According to optB88-vdW, ordered W0.5Mo0.5 in Ama2 (+2.4% isotropic strain within the (010) plane) has an average DOS within approximately ±0.2 eV of the Fermi level of 0.531 states/eV per atom.
At the RPBE level, a sheet of Ni2PClBr2 (+1.5% uniaxial strain in its plane, at right angles to a shortest lattice vector) (remark: doubtful) shows a WF of 5.7 eV.
In experiments on Mg0.25Zn0.75O (alloy, P63mc), the band gap is 3.83 eV (film, optical absorption). At the HSE06@PBE level, ordered Mg0.25Zn0.75O in P3m1 (+0.5% isotropic strain within the (0001) plane) shows a theoretical minimum direct band gap of 2.873 eV.
According to DFT-PBEsol, ordered Ta0.5Nb0.5C in P-3m1 (in the unit cell of TaMoC2) has an average nearest-neighbour interatomic distance of 2.220 angstrom and a mean Nb-site bond distance (CN = 6) of 2.240 angstrom.
According to GFN1-xTB (tight binding), SnSi4C5 in P3m1 (+0.75% biaxial strain in the (0001) plane) has a V/N of 12 Å^3/atom.
At the DFT-PBEsol level, CdRuP2 in R3m shows a mean Fermi velocity ⟨vF⟩ of 3.686 10⁵ m/s.
According to DFT-r2SCAN, NaBiRu2O6 in P4/mmm has a formation energy per atom of -1.2 eV atom⁻¹.
According to MACE-MPA-0 (machine-learned potential), Na4CuPdF8 in P-1 (-0.8% isotropic strain within the (100) plane) has a V/N of 14 Å^3/atom.
At the Stillinger-Weber (force field) level, Cd6S3SeTe2 in P3m1 (remark: without LO-TO splitting) shows a highest Γ-point phonon frequency of 358 1/cm.
According to DFT-PBE, ordered Sc0.25In0.25Ga0.5N in R3m has a unit cell dimension a of 3.155 angstrom, a cell parameter along the c axis of 30.60 angstrom, a crystallographic density Dx of 6.707 g/cm^3 and an average nearest-neighbour interatomic distance of 2.205 angstrom.
At the DFT-PBEsol level, ordered Sc0.5In0.5N in R-3m (+1% biaxial strain in (0001), no Poisson relaxation) shows a theoretical bandgap of 1.0 eV.
According to DFT (LDA), MgBe2N2 in P-3m1 has a lowest q = 0 optical phonon frequency ν_opt (minus sign if imaginary) of 336.8 1/cm, an average ε∞ of 4.548, a directionally averaged long-wavelength refractive index of 2.133 and a birefringence (ne − no) of 0.070.